DFT results

* BiScO3 [R3c], at 2.5 GPa: PET-OMat-S (machine-learned potential) average volume per atom 14 Å^3/atom; vs measured: BiScO3 (C2) at ambient pressure: volume = 13.73 Å³/atom (diffraction)